Computed values

compound, symmetry, theory, volume per atom [A^3/atom], experiment
Ni6PSn2, P-62m, PBE, 13.5, -
CoPtSi4, R-3m, PET-OMat-S (machine-learned potential), 14.5, -
ZrO2 (zirconia), P42/nmc, PET-OMat-S (machine-learned potential), 11.6, volume = 11.13 Å³/atom (diffraction)
face-centered cubic tin, -, PBEsol, 26.6, Sn (I41/amd): volume = 27.05 Å³/atom (diffraction)
AlGaSb2, Cm, PET-MAD-S 1.6 (machine-learned potential), 24.1, -
AlN, Fm-3m, PET-MAD-S 1.6 (machine-learned potential), 8.2, AlN (P63mc): volume = 10.43 Å³/atom (diffraction)
Td-tungsten diselenide, Pmn21, PET-OMat-S+D3(BJ) (machine-learned potential), 20.4, WSe2 (P63/mmc): volume = 20.15 Å³/atom (diffraction)
Ag2O8ReTc, I-4, MACE-MPA-0 (machine-learned potential), 15.3, -
BaWO4, I41/amd, PET-OMat-S (machine-learned potential), 20.3, -
MoSeTe, P21/m, PBE+D3(BJ), 22.6, -
cubic CsSrCl3, Pm-3m, PBEsol, 35.3, -
GaInSe3, R3c, PET-OMat-S (machine-learned potential), 24.6, -
Cd2OS, P4/mmm, PBEsol, 16.4, -
Ag2BrI, P4mm, GFN1-xTB (tight binding), 29.3, -
C3GeSi4, P-43m, PBEsol, 12.6, -
Cl6PbTi, R3, PET-MAD-S 1.6+D3(BJ) (machine-learned potential), 27.6, -
InAl3O6, R3, LDA, 9.3, -
rutile VO2, P42/mnm, PBE, 10.1, volume = 9.77 Å³/atom (diffraction)
MoS8W3, R3m, r2SCAN+D3(BJ), 17.9, -
Zr3GeO8, I-42m, rigid-ion Morse (force field), 11.1, volume = 10.91 Å³/atom (diffraction)
α-PbF2, Pnma, PET-MAD-S 1.6 (machine-learned potential), 16.1, volume = 16.01 Å³/atom (diffraction)
Ag2Ni3Sn2, C2/m, PBE, 17.6, -
alpha-titanium tribromide, -, PBE+D3(BJ), 26.5, volume = 28.21 Å³/atom (diffraction)
Cl2CsO6Rb, R3m, PBE, 21.0, -
TiVO4, Pmn21, PBEsol, 16.0, -
PdPtSi2, P21/m, PET-OMat-S (machine-learned potential), 15.2, -
CoCuAl2, Cmmm, MACE-MPA-0 (machine-learned potential), 14.6, -
β-gallium oxide, C2/m, r²SCAN, 10.5, "volume = 10.44 Å³/atom (273 K, diffraction)"
BrClH4Li2O2, P21/m, PBEsol, 11.5, -
TiMoC2, R-3m, SevenNet-0 (machine-learned potential), 10.3, -
Ge3Pd2Pt4, Amm2, PBE, 15.7, -
ScSbSeTe2, Cm, PET-OMat-S+D3(BJ) (machine-learned potential), 26.6, -